DFT results

trigonal F1 Mn1 Se1 in P3m1, trigonal
functional: r2SCAN+rVV10
lattice constant a: 3.376 Å
lattice constant c: 5.303 Å
density: 4.850 g/cm³
mean distance to the nearest neighbour: 2.275 Å
shortest distance from F to its first shell of neighbours: 2.160 Å
longest distance from F to its first shell of neighbours: 2.160 Å

orthorhombic Cl1 I2 Li3 in Imm2, orthorhombic, -0.75% equibiaxial strain in (001)
functional: r2SCAN
lattice constant a: 4.308 Å
lattice constant b: 12.97 Å
lattice constant c: 6.057 Å
density: 3.043 g/cm³
mean distance to the nearest neighbour: 2.512 Å
shortest distance from Li to its first shell of neighbours: 2.373 Å

trigonal S2 Se4 Sn2 Zr1 in P3m1, trigonal, +2.4% uniaxial deformation along [0001]
functional: r2SCAN+D3(BJ)
lattice constant a: 3.760 Å
lattice constant c: 18.76 Å
density: 5.121 g/cm³
mean distance to the nearest neighbour: 2.647 Å
shortest distance from S to its first shell of neighbours: 2.571 Å
longest distance from S to its first shell of neighbours: 2.605 Å

pyrite-type RuS2 in Pa-3, cubic, at 9 GPa
functional: r2SCAN
lattice constant a: 5.548 Å
density: 6.427 g/cm³
mean distance to the nearest neighbour: 2.208 Å
shortest distance from Ru to its first shell of neighbours: 2.325 Å
longest distance from Ru to its first shell of neighbours: 2.325 Å
change in volume: -4.329 %
experimental value: RuS2 (laurite, Pa-3) at ambient pressure: density 6.26 g/cm³ (298 K, X-ray cell volume); RuS2 (pyrite, Pa-3) at ambient pressure: a = 5.6 Å (298 K, X-ray diffraction)

tetragonal Mg2 N4 Si1 Sn1 in I-42m, tetragonal, at 5 GPa
functional: r2SCAN
lattice constant a: 4.472 Å
lattice constant c: 9.375 Å
density: 4.455 g/cm³
mean distance to the nearest neighbour: 1.864 Å
shortest distance from Si to its first shell of neighbours: 1.753 Å
longest distance from Si to its first shell of neighbours: 1.753 Å

Cd2Zn3O5 in Cm, -1.2% uniaxial strain along [100]
functional: HSE06
lattice constant a: 11.11 Å
lattice constant b: 3.350 Å
lattice constant c: 8.263 Å
density: 6.196 g/cm³
mean distance to the nearest neighbour: 2.012 Å
shortest distance from Zn to its first shell of neighbours: 1.959 Å

monoclinic Ag1 Cu4 in C2/m, monoclinic
functional: r2SCAN
lattice constant a: 4.388 Å
lattice constant b: 13.63 Å
lattice constant c: 2.674 Å
density: 9.488 g/cm³
mean distance to the nearest neighbour: 2.541 Å
mean distance from Cu to its 12 nearest neighbours: 2.606 Å

monoclinic Rh1 V1 in P2/m, monoclinic, +2% equibiaxial strain in (001)
functional: r2SCAN
lattice constant a: 4.574 Å
lattice constant b: 2.809 Å
lattice constant c: 6.439 Å
density: 9.318 g/cm³
mean distance to the nearest neighbour: 2.524 Å
shortest distance from V to its first shell of neighbours: 2.480 Å

tetragonal Ge1 S5 Sr4 in I4, tetragonal
functional: HSE06
lattice constant a: 9.401 Å
lattice constant c: 5.999 Å
density: 3.654 g/cm³
mean distance to the nearest neighbour: 2.823 Å
shortest distance from S to its first shell of neighbours: 2.355 Å
longest distance from S to its first shell of neighbours: 3.048 Å

trigonal Au1 Co1 In3 in P3m1, trigonal, at 9 GPa
functional: r2SCAN
lattice constant a: 4.398 Å
lattice constant c: 5.421 Å
density: 10.97 g/cm³
mean distance to the nearest neighbour: 2.637 Å
shortest distance from In to its first shell of neighbours: 2.581 Å
longest distance from In to its first shell of neighbours: 2.981 Å

MgP4 in P21/c, at 2.5 GPa
functional: r2SCAN
lattice constant a: 5.091 Å
lattice constant b: 5.032 Å
lattice constant c: 7.475 Å
density: 2.602 g/cm³
mean distance to the nearest neighbour: 2.248 Å
shortest distance from Mg to its first shell of neighbours: 2.586 Å
experimental value: MgP4 (CdP4 type, P21/c) at ambient pressure: density 2.56 g/cm³ (powder, directly measured density); MgP4 (P21/c): a = 5.144, b = 5.085, c = 7.526 Å (on the paper's own axes)

trigonal Al3 As1 Sb2 in P3m1, trigonal, at 2 GPa
functional: r2SCAN
lattice constant a: 4.210 Å
lattice constant c: 10.33 Å
density: 4.181 g/cm³
mean distance to the nearest neighbour: 2.542 Å
shortest distance from Sb to its first shell of neighbours: 2.609 Å
longest distance from Sb to its first shell of neighbours: 2.644 Å

anatase-type TaNO
functional: r2SCAN
lattice constant a: 3.913 Å
lattice constant c: 10.30 Å
density: 8.880 g/cm³
mean distance to the nearest neighbour: 1.952 Å
shortest distance from O to its first shell of neighbours: 1.969 Å
longest distance from O to its first shell of neighbours: 1.969 Å

MgCdS2 in R3m, at 3 GPa
functional: r2SCAN
lattice constant a: 4.019 Å
lattice constant c: 19.67 Å
density: 3.636 g/cm³
mean distance to the nearest neighbour: 2.434 Å
shortest distance from S to its first shell of neighbours: 2.404 Å
longest distance from S to its first shell of neighbours: 2.510 Å

tetragonal Ag1 Mg4 Rh1 in P4/mmm, tetragonal, at 3 GPa
functional: r2SCAN
lattice constant a: 3.233 Å
lattice constant c: 9.890 Å
density: 4.948 g/cm³
mean distance to the nearest neighbour: 2.733 Å
shortest distance from Rh to its first shell of neighbours: 2.669 Å
longest distance from Rh to its first shell of neighbours: 2.669 Å

orthorhombic Si7 Sn1 in Cmm2, orthorhombic
functional: r2SCAN
lattice constant a: 3.929 Å
lattice constant b: 9.522 Å
lattice constant c: 9.792 Å
density: 2.858 g/cm³
mean distance to the nearest neighbour: 2.385 Å

tetragonal GeS2 in I-42d, tetragonal
functional: r2SCAN+D3(BJ)
lattice constant a: 5.532 Å
lattice constant c: 9.104 Å
density: 3.261 g/cm³
mean distance to the nearest neighbour: 2.222 Å
shortest distance from Ge to another atom: 2.222 Å
experimental value: a = 5.48, c = 9.143 Å (diffraction); GeS2 (orthorhombic, Fdd2): density 2.94 g/cm³ (single crystal)

Na2PbSe2 in P-3m1
functional: HSE06
lattice constant a: 4.619 Å
lattice constant c: 7.406 Å
density: 4.990 g/cm³
mean distance to the nearest neighbour: 2.908 Å

orthorhombic Cu2 Ge1 S2 Te2 Zn1 in Fmm2, orthorhombic, at 4 GPa
functional: r2SCAN
lattice constant a: 7.768 Å
lattice constant b: 7.963 Å
lattice constant c: 11.09 Å
density: 5.659 g/cm³
mean distance to the nearest neighbour: 2.339 Å
mean distance from the Ge site to its 4 nearest neighbours: 2.415 Å

CdI2-type GeI2, +1.5% equibiaxial strain in (0001)
functional: r2SCAN+rVV10
lattice constant a: 4.287 Å
lattice constant c: 6.816 Å
density: 4.995 g/cm³
mean distance to the nearest neighbour: 3.014 Å
shortest distance from Ge to its first shell of neighbours: 3.014 Å
longest distance from Ge to its first shell of neighbours: 3.014 Å
experimental value: unstrained GeI2 (CdI2 type, P-3m1): a = 4.249 Å

trigonal Cr2 Mo1 Rh9 in P-3m1, trigonal
functional: r2SCAN
lattice constant a: 5.376 Å
lattice constant c: 6.584 Å
density: 11.35 g/cm³
mean distance to the nearest neighbour: 2.674 Å

hexagonal Ir1 Lu1 in P6_3/mmc, hexagonal
functional: r2SCAN
lattice constant a: 4.324 Å
lattice constant c: 5.311 Å
density: 14.18 g/cm³
mean distance to the nearest neighbour: 2.742 Å
shortest distance from Ir to its first shell of neighbours: 2.656 Å
longest distance from Ir to its first shell of neighbours: 2.827 Å

Sc2SiGeSe6 in R3, -1.5% biaxial strain in the (0001) plane
functional: r2SCAN+D3(BJ)
lattice constant a: 6.427 Å
lattice constant c: 20.10 Å
density: 4.603 g/cm³
mean distance to the nearest neighbour: 2.386 Å
shortest distance from Sc to its first shell of neighbours: 2.708 Å
longest distance from Sc to its first shell of neighbours: 2.745 Å

monoclinic Au2 Cu1 Fr1 Se2 in C2/m, monoclinic, -1% uniaxial deformation along [010]
functional: r2SCAN
lattice constant a: 9.242 Å
lattice constant b: 6.492 Å
lattice constant c: 6.495 Å
density: 7.180 g/cm³
mean distance to the nearest neighbour: 2.586 Å
shortest distance from Fr to its first shell of neighbours: 3.723 Å